{"compound": "Ag2 Pb1 S2 Te2 Zn1", "space_group": "Fmm2, orthorhombic", "method": "LDA", "mean atomic volume [Å³/atom]": 26.2}
{"compound": "lead telluride (PbTe)", "space_group": "P63/mmc, hexagonal", "method": "r2SCAN", "mean atomic volume [Å³/atom]": 35.4, "experiment": "PbTe (Fm-3m): volume 33.90 Å³/atom (diffraction)"}